monoclinic BaSnO2 [P21/c, monoclinic] was studied in r2SCANh, where its theoretical energy gap equals 2.31 eV.
Within HSE06, tetragonal CrCd4Zn3Sn8Sb16 [I-4, tetragonal] is found to have a theoretical energy gap of 0.00 eV.
AgZn2InTe4 [I-4] was studied in G0W0 with spin-orbit coupling, where its theoretical energy gap equals 1.22 eV.
Within DD-r2SCANH with spin-orbit coupling, rock-salt SrO [Fm-3m] is found to have a theoretical energy gap of 6.11 eV. Experimentally, it has a band gap of 5.8 eV.
chalcopyrite magnesium silicon phosphide [I-42d, tetragonal] was studied in an optimally tuned hybrid, where its theoretical energy gap equals 2.19 eV. Measurements on it find a band gap of 2.2 eV.
Within HSE06, monoclinic Ag2MgSiSe3S [Cm, monoclinic] is found to have a theoretical energy gap of 1.91 eV.
Within HSE06, TlAg2GaSe4 [I-4] is found to have a theoretical energy gap of 0.62 eV.
Within HSE06, monoclinic potassium dititanate [C2/m, monoclinic] is found to have a theoretical energy gap of 5.04 eV.
rhombohedral Sr7MgZr8(BO3)16 [R-3, rhombohedral] (without spin polarization) was studied in r2SCAN0, where its theoretical energy gap equals 7.62 eV.
K3Zn2F7 [I4/mmm] was studied in r2SCAN+rVV10, where its theoretical energy gap equals 4.88 eV.
PdAl2 [Fm-3m] was studied in r2SCAN, where its theoretical energy gap equals 0.00 eV.
Within HSE06, SrBi2O6 [P-31m] is found to have a theoretical energy gap of 2.76 eV. Experiment gives it a band gap of 1.93 eV (PbSb2O6 type).
Within HSE06, tetragonal Be8Cd7PbSn16P32 [P-4, tetragonal] is found to have a theoretical energy gap of 0.40 eV.
Within G0W0 with spin-orbit coupling, margarosanite (Ca2PbSi3O9) is found to have a theoretical energy gap of 6.68 eV.
TaCuGa2 [P4/mmm] was studied in r2SCAN, where its theoretical energy gap equals 0.00 eV.
CdAlSbTe [R3m] was studied in HSE06, where its theoretical energy gap equals 1.78 eV.